DFT results

Within DFT-r2SCAN, a (110) thin film of Au$_5$Ag intermetallic (parent-cubic {210} orientation, thickness of about 8 Å, with replacement of the outermost gold by platinum) is found to have a work function of 5.23 eV.

Within MACE-MPA-0 (machine-learned potential), Mg2SnSiP4 [I-4] is found to have a K$_0$ of 77 GPa.

Within DFT-PBE, CsCl-type AuZn is found to have a density of states within about 0.2 eV of the Fermi energy of 0.238 states/eV per atom and an average band velocity magnitude at E$_F$ of 14.87 10⁵ m/s.

Within HSE06+D3(BJ), AgP$_2$BiSe$_6$ [P2$_1$] is found to have a theoretical band-gap energy of 2.50 eV. As measured, AgP2BiSe6 (R-3) has a band gap of 1.6 eV (an indirect gap, at 20 K, by optical transmission, on a thin flake).

the In$_2$AlSb$_2$As (11$\bar{2}$0) surface [P3m1] (4.4 Å thick layer) was studied in DFT-PBE (remark: doubtful: it includes the strain energy of another functional's geometry), where its γ$_{surf}$ equals 0.37 J/m².

Within DFT-PBE, the (001) surface of Sc2AlAs3 [Immm] (17.2 Å film) is found to have a density of states within about 0.2 eV of the Fermi energy of 0.175 states/eV per atom.

The (110) surface of SiSe2 [I-42d] (6.0 Å film) was studied in DFT-r2SCAN, where its electron affinity equals 4.31 eV.

Sn$_2$Ge$_3$Si$_7$ [P3m1] was studied in GFN1-xTB (tight binding), where its elastic constant C$_{44}$ equals 28.65 GPa, its isotropic Poisson ratio (VRH) equals 0.300 and its Vickers hardness H$_V$ from an empirical formula equals 5.140 GPa.

A nanosheet of WMoS$_2$Te$_2$ [Pm] (1-layer-thick film) was studied in PBE+D3(BJ) (remark: doubtful), where its electron affinity equals 4.84 eV.

The (10-10) surface of ScHfSi [P63/mmc] (12.1 Å film) was studied in DFT-PBE (remark: doubtful: it includes the strain energy of another functional's geometry), where its γ$_{surf}$ equals 1.55 J/m².

Within SevenNet-0 (machine-learned potential), the point defect $\mathrm{Ag_{Ni}}$ in cobalt nickel silicide (CoNiSi$_4$) [P4/mmm] (on 1 of 4 sublattice sites) is found to have an energy of substitution of 2.62 eV.

Within DFT-PBEsol, the neutral point defect $\mathrm{Va_{B}}$ in GaBP$_2$ [R3m] (28-atom host supercell, chemical potentials taken from the elemental phases) is found to have an energy of formation of 0.91 eV.